When marcasite ruthenium diphosphide is calculated with DFT-PBEsol, the theoretical smallest direct gap is 0.961 eV.
As measured, bulk SiC (3C, F-43m) has a smallest direct gap of 6.0 eV (298 K). We ran DFT-PBE on the (10-10) surface plane of 2H-carborundum in P6_3mc (H-terminated 8.0 Å slab) and found that its theoretical smallest direct gap is 3.189 eV.
We ran DFT-PBEsol on a (110)-oriented film of BaS (barium monosulfide) (about 11 Å thick, with calcium in place of the outermost barium) and found that its theoretical smallest direct gap is 1.401 eV.
When the (0 1 0) surface plane of orthorhombic Be3 O4 Zn1 in Amm2 (film 17.0 angstroms in thickness) is calculated with HSE06@PBE, the theoretical smallest direct gap is 4.412 eV.
We ran HSE06@PBE on the (11-20) surface plane of rhombohedral Cl2 Li1 Na1 in R-3m (film 5.6 angstroms in thickness) and found that its theoretical smallest direct gap is 5.610 eV.
When CsI (Pm-3m) is measured, the band gap is 6.14 eV (at 9 K, by three-photon spectroscopy, on a single crystal). We ran PBE0@PBE on the (1 1 0) surface plane of CsCl-type caesium iodide (film 9.6 angstroms in thickness) and found that its theoretical smallest direct gap is 5.051 eV.
When the (11-20) surface of In2CS in P3m1 (5.7 Å film) is calculated with HSE03, the theoretical smallest direct gap is 0.713 eV.
We ran vdW-DF-cx on a 2D form of monoclinic S3 Se1 Sn2 in Pm (1-layer slab) and found that its theoretical smallest direct gap is 1.143 eV.
In the lab, LiTaO3 (R3c) shows a smallest direct gap of 4.9 eV (298 K). When ferroelectric lithium metatantalate in R3c is calculated with PBE0@PBE, the theoretical smallest direct gap is 6.348 eV.
We ran HSE06@PBE on a 2D form of rhombohedral Bi1 Sb1 Se1 Te2 in R3m (2-layer) and found that its theoretical smallest direct gap is 0.785 eV.
We ran rev-vdW-DF2 on a 2D form of hexagonal GeC (germanium carbide) in P-6m2 (3-layer) and found that its theoretical smallest direct gap is 1.451 eV.
In experiments on GeSe (Pnma), the smallest direct gap is 1.52 eV (nanostructure, 4 layers, diffuse reflectance). When a 2D form of alpha-germanium(II) selenide (3-layer) is calculated with HSE06@PBE, the theoretical smallest direct gap is 1.362 eV.
We ran HSE06@PBE on the (11-20) surface plane of trigonal As1 In3 P2 in P3m1 (film 8.5 angstroms in thickness) and found that its theoretical smallest direct gap is 1.622 eV.
We ran DFT-r2SCAN on the (10-10) surface plane of trigonal Al1 Ga5 N6 in P31m (film 4.8 angstroms in thickness) and found that its theoretical smallest direct gap is 1.703 eV.
We ran HSE06@PBE on the (1 1 0) surface plane of cubic Cs1 F6 Ge1 Rb1 in F-43m (film 6.4 angstroms in thickness) and found that its theoretical smallest direct gap is 8.244 eV.
We ran DFT-r2SCAN on the (1 1 0) surface plane of half-Heusler ZrCoBi (film 4.4 angstroms in thickness) and found that its theoretical smallest direct gap is 0.546 eV.
When bulk SrSe (NaCl structure, Fm-3m) is measured, the smallest direct gap is 4.47 eV (2 K, at X). We ran HSE06@PBE on the (1 1 0) surface plane of rock salt strontium monoselenide (film 6.6 angstroms in thickness) and found that its theoretical smallest direct gap is 2.013 eV.
Measurements on bulk Cs2O (R-3m) find a smallest direct gap of 2.2 eV (powder, 4.2 K, optical absorption). When the (11-20) surface plane of anti-CdCl2-type dicesium oxide in R-3m (film 4.1 angstroms in thickness) is calculated with HSEsol, the theoretical smallest direct gap is 1.669 eV.
We ran r2SCAN+rVV10 on the (11-20) surface plane of trigonal C4 Si3 Ti1 in P3m1 (film 7.8 angstroms in thickness) and found that its theoretical smallest direct gap is 0.993 eV.
When the (11-20) surface of Li2ClBr in P3m1 (8.0 Å film) is calculated with DFT-HSE06, the theoretical smallest direct gap is 6.532 eV.
When the (0 1 0) surface plane of orthorhombic Al1 Ga1 In1 P3 in Imm2 (film 7.9 angstroms in thickness) is calculated with HSE06@PBE, the theoretical smallest direct gap is 2.354 eV.
In the lab, bulk ZnS (zincblende, F-43m) shows a band gap of 3.68 eV (300 K). When the (0 0 1) surface plane of tetragonal ZnS (zinc monosulfide) in P4_2/mnm (film 15.2 angstroms in thickness) is calculated with DFT-PBE, the theoretical smallest direct gap is 2.399 eV.
When 2H-tungsten(IV) telluride in P6_3/mmc is calculated with DFT-r2SCAN, the theoretical smallest direct gap is 1.092 eV.
When tetragonal As1 Ga3 P2 in I-4m2 is calculated with DFT-PBEsol, the theoretical smallest direct gap is 1.272 eV.
When trigonal Ge2 Si3 Sn1 in P3m1 is calculated with HSE03, the theoretical smallest direct gap is 0.521 eV.
When a 2D form of monoclinic Pt1 S3 Se3 Sn2 in Cm (2-layer) is calculated with r2SCAN+rVV10, the theoretical smallest direct gap is 1.405 eV.
We ran HSEsol on α-germanium(II) telluride in R3m and found that its theoretical smallest direct gap is 0.754 eV.
Measurements on bulk Al2O3 (α, R-3c) find a band gap of 8.7 eV (single crystal). We ran HSE06@PBE on the (11-20) surface plane of rhombohedral Al2O3 (aluminum(III) oxide) in R-3 (film 9.7 angstroms in thickness) and found that its theoretical smallest direct gap is 5.430 eV.
In experiments on GaAlO3 (alloy, R-3c), the band gap is 6.45 eV (film, XPS energy-loss onset). When the (0001) surface of GaAlO3 in R-3 (13.4 Å film) is calculated with HSE06@PBE, the theoretical smallest direct gap is 5.271 eV.
We ran DFT-PBE on a (001)-oriented film of ScN (scandium(III) nitride) (approximately 14 Å thick) (remark: doubtful: the gap is so narrow that the bands may be crossed or inverted) and found that its theoretical smallest direct gap is 0.024 eV.
When a sheet of Bi4SeS5 in Pm (3 layers) is calculated with HSE06@PBE, the theoretical smallest direct gap is 0.890 eV.
Experiment gives bulk Sb2Se3 (orthorhombic, Pnma) a smallest direct gap of 1.17 eV (298 K). We ran HSE06@PBE on a 2D form of orthorhombic Sb2Se3 (diantimony triselenide) in Pnma (2-layer) and found that its theoretical smallest direct gap is 1.348 eV.